Simulation summary

formula & symmetry & method & remark & bulk over shear modulus & longitudinal sound speed [km/s] & transverse sound speed [km/s] & mean sound speed [km/s] & Debye temperature [K] & minimum lattice thermal conductivity [W/(m K)] & experimental value \\
\hline
Ba$_{3}$ScZn$_{4}$ & P4/mmm & r²SCAN & metallic, and in good metals electrons carry most of the heat & 1.64 & 3.29 & 1.91 & 2.11 & 205 & 0.42 & - \\
BaPd$_{2}$As$_{2}$ & I4/mmm & r²SCAN & metallic, and in good metals electrons carry most of the heat & 2.31 & 4.07 & 2.13 & 2.39 & 256 & 0.61 & BaPd2As2 (ThCr2Si2-type tetragonal, I4/mmm): Debye temperature 144 K (single crystal, calorimetric, specific heat) \\
β-Y$_{2}$Si$_{2}$O$_{7}$ & C2/m & r²SCAN & - & 2.38 & 7.60 & 3.95 & 4.42 & 559 & 1.6 & - \\
AgBiCu$_{2}$F$_{8}$ & I422 & r²SCAN & - & 3.85 & 4.14 & 1.82 & 2.05 & 257 & 0.77 & - \\
Fe$_{3}$(PO$_{4}$)$_{2}$·4H$_{2}$O & P2$_{1}$/c & r2SCAN+U & - & 2.17 & 6.03 & 3.22 & 3.60 & 515 & 1.6 & - \\
BaHgSe$_{2}$ & Pmc2$_{1}$ & r2SCAN+rVV10 & - & 2.15 & 3.01 & 1.61 & 1.80 & 171 & 0.35 & - \\
BaCa$_{2}$MgTe$_{4}$ & Cmcm & r2SCAN+rVV10 & - & 2.40 & 3.49 & 1.81 & 2.02 & 185 & 0.37 & - \\
Ca8GaAl2 & C2/m & r²SCAN & metallic, and in good metals electrons carry most of the heat & 1.42 & 5.05 & 3.05 & 3.37 & 316 & 0.62 & - \\